First-principles data

compound & space group & case & theory & remark & average volume per atom [A^3/atom] & experiment \\
\hline
SrPdP & P$\bar{6}$m2 & - & HISS & - & 21.9 & - \\
BeGaAlTe$_4$ & I$\bar{4}$ & +0.8% isotropic strain within the (001) plane & HSE06 & - & 29.1 & - \\
AlVPd2 & P4/mmm & - & r²SCAN & - & 14.0 & - \\
trigonal silver dicyanamide & - & uniaxially strained by +1% along [1$\bar{1}$00] & r²SCAN & doubtful: two programs disagree under PBEsol & 14.4 & unstrained AgC2N3 (Pnma): volume 14.53 Å³/atom (diffraction) \\
Na$_2$LaO$_6$I & R$\bar{3}$ & -2% isotropic strain within the (11$\bar{2}$0) plane & r2SCAN+rVV10 & - & 13.3 & - \\
NbMoPd & P4/nmm & -2% biaxial strain in the (001) plane & PBEsol & - & 15.6 & - \\
Cs2ZnGeCl6 & Fm-3m & - & LDA & - & 25.2 & - \\
AlIn3P2AsSb & P1 & - & PET-OMat-S (machine-learned potential) & - & 27.8 & - \\
CsKAg$_2$O$_4$ & C2 & - & r²SCAN & - & 22.8 & - \\
MoZn$_3$ & Pmm2 & - & r2SCAN+rVV10 & - & 14.3 & - \\
GaAl6Sb7 & I-4m2 & - & PET-OMat-S (machine-learned potential) & - & 30.2 & - \\
GaAlO$_3$ & R$\bar{3}$ & - & PBEsol & - & 9.1 & - \\